With G0W0@r2SCAN, we obtain for Al2O3 (space group Cc) a calculated band gap by G0W0 of 7.41 eV. As measured, Al2O3 (R-3c) has a band gap of 9.0 eV. With DFT-r2SCAN, we obtain for AlFe14Si (space group P4/mmm) an energy of the cheapest swap of two unlike atoms of -0.06 eV. Calculations on the (311) surface of Cr2Ir (space group Fd-3m) (no spin) with DFT-r2SCAN yield a work function of 4.62 eV. With DFT-r2SCAN, we obtain for YLaTe3 (space group Cmcm) an energy of the cheapest swap of two unlike atoms of 0.70 eV. Calculations on SnMg2GeP4 (space group I-4) with r2SCAN+rVV10 yield a formation energy of -0.39 eV/atom. Calculations on Zn2AgBO4 (space group I-42m) with DFT-HSE06 yield a calculated least direct gap of 3.06 eV, a calculated band gap with spin-orbit coupling of 2.05 eV, a density of 6.22 g/cm³ and an energy above competing phases of 59 meV/atom. With r2SCAN+rVV10, we obtain for Zr4YN4 (space group C2/m) a shear modulus of 121 GPa and a Young's modulus of 303 GPa. With HSE06, as a correction to r2SCAN, we obtain for the (010) facet of W2CuTmO8 (space group P2/c) (remark: 4f levels left out) an electron affinity by HSE06 of 3.61 eV and an ionisation energy by HSE06 at the most stable face of 6.01 eV. With rev-vdW-DF2, we obtain for Y2N (space group P-3m1) (no spin) a density of 5.10 g/cm³ and a states at Fermi level of 1.173 per eV per atom. Calculations on a neutral O vacancy in Co10Ge3O16 (space group R-3m) with DFT-r2SCAN yield a change of the net moment by a vacancy of 0.00 μB. With DFT-r2SCAN, we obtain for BiY6S3 (space group P21/m) a density of 5.41 g/cm³, an energy above competing phases of 65 meV/atom, a cohesive energy of 5.12 eV/atom and a states at Fermi level of 0.55 per eV per atom. Calculations on HoVO4 (space group I41/a) with DFT-r2SCAN (remark: without LO-TO splitting) yield a highest zone-center phonon of 849 cm-1. Experiment gives HoVO4 (I41/amd) a highest zone-centre phonon of 891 cm⁻¹ (Raman). With DFT-HSE06, we obtain for wolframite TaInO4 a calculated band gap of 5.32 eV. Calculations on a neutral S vacancy in TlZr3S (space group Cmcm) (in the sulfur-rich limit) with DFT-r2SCAN yield a formation energy of 4.40 eV. Calculations on Cu3Au-type InMg3 with DFT-r2SCAN yield an energy of the cheapest swap of two unlike atoms of 0.45 eV. Calculations on interstitial H in scheelite-type YVO4 (space group I41/a) with the study of a defect in HSE06 (with r2SCAN's lattice and size correction) yield a defect's deepest level by HSE06, from the nearer band edge of 1.86 eV, an interstitial hydrogen's donor level below the conduction-band bottom, by HSE06 of 1.86 eV and a formation energy of interstitial H⁺ at the valence-band top, from H2 gas, by HSE06 of -1.93 eV.